crystal & symmetry & system & functional & remark & mean atomic volume [Å3/atom] & experimental value \\
\hline
orthorhombic ZnSiP$_{2}$ (zinc silicon diphosphide) & Fdd2, No. 43 & - & DFT-r2SCAN & - & 18.9 & - \\
L11 NiCu & R$\bar{3}$m, No. 166 & - & DFT-PBEsol & - & 10.7 & - \\
GeSiCSn & R3m & - & DFT (LDA) & - & 17.7 & - \\
cubic NiPt & Pm$\bar{3}$m, No. 221 & - & MACE-MPA-0 (machine-learned potential) & - & 13.5 & - \\
ThHf2O6 & P-31m & - & DFT-r2SCAN & - & 14.1 & - \\
WMoO6 & P21/m & -1.6% uniaxial strain along [010] & rev-vdW-DF2 & - & 12.8 & - \\
hexagonal Ba$_{2}$Ag$_{2}$PSb & P$\bar{6}$m2, No. 187 & - & SevenNet-0 (machine-learned potential) & - & 29.7 & - \\
LiAlSe2 & R3m & - & PET-OMat-S (machine-learned potential) & - & 23.7 & - \\
full-Heusler Ru$_{2}$TiSn & - & - & DFT-PBEsol & - & 15.1 & - \\
tetragonal LaScAl$_{2}$O$_{6}$ & P4/mmm, No. 123 & at 10 GPa & DFT-PBE & - & 10.0 & - \\
monoclinic Zr$_{3}$TiN$_{2}$ & Pm, No. 6 & +2.4% biaxial strain in the (010) plane & PET-MAD-S 1.6 (machine-learned potential) & - & 15.7 & - \\
monoclinic HfWO$_{5}$ & Pc, No. 7 & - & PET-OMat-S (machine-learned potential) & doubtful & 14.3 & - \\
rhombohedral Cr$_{3}$FeSi$_{4}$ & R3, No. 146 & +2.4% biaxial strain in the (0001) plane & MACE-MPA-0 (machine-learned potential) & - & 12.6 & - \\
tetragonal Hf$_{4}$VC$_{5}$ & I4/mmm, No. 139 & - & MACE-MPA-0 (machine-learned potential) & - & 12.0 & - \\
2H-germanium & - & +1.5% biaxial strain in the (0001) plane & Tersoff (force field) & - & 23.2 & unstrained Ge (Fd-3m): volume 22.64 Å³/atom (298 K, diffraction) \\
cubic GaSi$_{3}$ & Fm$\bar{3}$m, No. 225 & - & PET-OMat-S (machine-learned potential) & - & 15.8 & - \\